According to PBEsol, CaAl2C2 (P-3m1) has a calculated electronic band gap of 0.76 eV. At the HSE06 level, Tc13ZnSi21P (P-1) shows a calculated electronic band gap of 1.50 eV. At the DD-r²SCANH with spin-orbit coupling level, Cs1 F3 In1 (No. 225) shows a calculated electronic band gap of 5.50 eV. At the r²SCAN level, As2 Mn1 Zn2 (No. 164) shows a calculated electronic band gap of 0.00 eV. According to r²SCAN, L12 triiron aluminide (No. 221) has a calculated electronic band gap of 0.00 eV. In experiments on Fe3Al (Fm-3m), the band gap is 0 eV (metallic, no gap). At the r²SCAN+rVV10 level, Cs1 Lu1 Te3 Zn1 (No. 63) shows a calculated electronic band gap of 1.69 eV. According to r²SCAN, Ga1 Ge1 Nb1 (No. 43) has a calculated electronic band gap of 0.00 eV. At the HSE06 level, NaBiS2 (Fd-3m) shows a calculated electronic band gap of 2.46 eV. Experimentally, NaBiS2 (alloy, Fm-3m) has a band gap of 1.4 eV (nanostructure, optical absorption). According to r²SCAN+rVV10, AgSn3SbTe5 (R3m) has a calculated electronic band gap of 0.08 eV. At the r²SCAN level, N1 Nb1 O3 Sr2 (No. 36) shows a calculated electronic band gap of 1.58 eV. According to r²SCAN, Ba3Au (Immm) has a calculated electronic band gap of 0.00 eV. At the evGW0 level, BaHgSnS4 (Ama2) shows a calculated electronic band gap of 3.39 eV. When BaHgSnS4 (Ama2) is measured, the band gap is 2.77 eV (powder). According to r²SCAN+rVV10, hafnium trisulfide (No. 11) has a calculated electronic band gap of 1.42 eV. Experiment gives it a band gap of 2.45 eV (monoclinic P2_1/m, single crystal, UV-VIS absorption). According to G0W0 with spin-orbit coupling, As1 I1 Se1 (No. 14) has a calculated electronic band gap of 2.19 eV. At the r²SCAN level, Be1 O4 Rh2 (No. 62) shows a calculated electronic band gap of 1.32 eV. At the r²SCAN level, PtCdSn (F-43m) shows a calculated electronic band gap of 0.00 eV.